DFT results

- wurtzite CdSe: revPBE arithmetic mean of the Voigt and Reuss shear moduli 14.88 GPa, modulus of elasticity (Hill average) 39.81 GPa, elastic constant C$_{11}$ 62.13 GPa, elastic constant C$_{12}$ 33.44 GPa, elastic constant C$_{13}$ 26.98 GPa [experiment: shear modulus 15.3 GPa, Young's modulus 41 GPa (polycrystal, 298 K), C11 74.9 GPa (single crystal, 300 K), C12 45.2 GPa (hexagonal, single crystal, constant electric field), C13 39.3 GPa (single crystal, 298 K)]